Calculated properties

Crystal  Space group  System  Functional  Remark  Result  expt.
MgCd2HgS2Se2  Pm  -  DFT (PBEsol)  -  transverse acoustic velocity v_T in polycrystalline form 1.716 km/s; Debye temperature Θ_D from the average sound velocity 194.5 K  -
CoNi3Ga4Ge4  I-42m  -  DFT (r2SCAN)  -  formation enthalpy -0.18 eV/atom  -
PbBr3  C2/m  +1.12% shear strain between [100] and [010]  r²SCAN+rVV10  -  strain energy E_s 0.161 meV/atom; τ_shear 0.140 GPa  -
ordered MgInI0.5Br1.5Cl  #69  -  MS2  doubtful: it includes the strain energy of another functional's geometry  ΔE_mix vs. P4/mmm MgInBr2Cl and P4/mmm MgInI2Cl 6.853 meV/atom  -
CaAu5Zn  #119  -  PET-OMat-S (machine-learned potential)  without LO-TO splitting  highest-frequency Γ mode without LO–TO splitting 180 cm-1  -
CdSe  Fm-3m  -1% biaxial strain in the (001) plane  DFT (PBEsol)  doubtful  ρ × λ parallel to the c axis 118.4 10⁻¹⁶ Ω m²  -
PdGaSn  F-43m  -  hybrid DFT (HSE06)  -  formation enthalpy -0.50 eV/atom  -
Ca2Mg4PdPt3  #38  -  DFT (PBEsol)  -  mean atomic volume 20.3 A^3/atom  -
LaTaN2O  #46  -  DFT (r2SCAN)  -  computed bandgap 1.38 eV  LaTaN2O (perovskite): optical gap 2.0 eV (powder, 298 K, diffuse reflectance onset)
K2CdThTe4  P2/m  -  DFT (PBEsol)  -  formation enthalpy -0.94 eV/atom  -
ordered Mg0.5Hg0.5S  #12  -  evGW@r²SCAN  -  computed E_g^dir 4.047 eV  -
YErC4  #65  fixed LaYC4 cell  HSEsol  -  average DOS within approximately ±0.2 eV of the Fermi level 0.247 states/eV per atom; spin polarization around the Fermi energy -4.72 %; maximum site-projected spin moment 2.989 μB  -
Ti2NbC2Si  #187  -  DFT (PBEsol)  -  formation enthalpy -0.84 eV/atom  -
RuSn2  #140  -  DFT (PBEsol)  -  mean atomic volume 19.2 A^3/atom  volume 19.37 Å³/atom (diffraction)
K2NbRuO6  Fm-3m  -  DFT (PBEsol)  -  mean atomic volume 12.0 A^3/atom  -
tellurium  #152  at a pressure of 2 GPa  B1WC  -  mean atomic volume 30.7 A^3/atom  Te (P3121) at ambient pressure: volume 34.00 Å³/atom (diffraction)
ordered PbCdS1.5Te0.5  #160  -  DFT (r2SCAN)  -  formation enthalpy -0.57 eV/atom  -
L21 MnCo2Al  -  -  r²SCAN+SOC  doubtful: the average over energy may be far from the value at the Fermi level itself, and can even change the other way  average DOS within approximately ±0.2 eV of the Fermi level 0.568 states/eV per atom  -
Ir4S3OCl4  #156  -  HSE06+D3  -  crystallographic density D_x 7.523 g/cm³; average nearest-neighbour interatomic distance 2.266 Å; a-axis length 6.805 Å; unit-cell parameter c 5.630 Å; average bond length from S to its 3 closest atoms 2.306 Å; average bond length from O to its 3 closest atoms 2.083 Å  -
VTaNbC3  #164  -  DFT-LDA  -  formation enthalpy -0.59 eV/atom  -
K2HfTeO6  #225  uniaxial strain ∥ [001]: +2.4%  B3PW91  -  computed bandgap 4.28 eV  -
Ag3Al  #166  -  DFT (r2SCAN)  -  mean atomic volume 16.8 A^3/atom  -
calcium metatantalate  #12  -  vdW-DF2  doubtful  hole eff. mass (directional harmonic avg.) 1.701 m_0  -
CaSbO2Cl  #11  biaxial ε_∥ = +2%, (001) plane  DFT (r2SCAN)  -  computed E_g^dir 4.239 eV  -
Cu3Sn  P63/mmc  +1.5% biaxial strain in the (11-20) plane  DFT (PBEsol)  doubtful  average DOS within approximately ±0.2 eV of the Fermi level 0.286 states/eV per atom  -
AlMo4  #87  -  PET-MAD-S 1.6 (machine-learned potential)  -  bulk modulus K 191 GPa  -
rhombohedral tungsten disulphide  -  biaxial ε_∥ = +1.5%, (0001) plane  r²SCAN+D3(BJ)  -  mean atomic volume 18.4 A^3/atom  unstrained WS2 (R3m): volume 17.74 Å³/atom (diffraction)
Hf2Rh2AsP  P-4m2  -  DFT (PBEsol)  doubtful  mean high-frequency relative permittivity 16.90; long-wavelength index of refraction (isotropic average) 4.111  -
ordered MgS0.25Te0.75  #160  -  PET-OMat-S (machine-learned potential)  -  arithmetic mean of the Voigt and Reuss shear moduli 12.59 GPa; Young's modulus E in the Hill approximation 33.92 GPa; elastic stiffness c11 56.36 GPa; elastic stiffness c12 28.10 GPa; elastic stiffness c13 24.75 GPa; elastic stiffness c33 65.46 GPa  -
MgTlInSnS4  I222  -  AK13  -  computed bandgap 1.37 eV  -
calcium selenate  #141  -  evGW@r²SCAN  -  computed bandgap 8.12 eV  -
HfSeH2  #31  uniaxial strain ∥ [100]: -2%  DFT (r2SCAN)  without LO-TO splitting  highest-frequency Γ mode without LO–TO splitting 1495 cm-1  -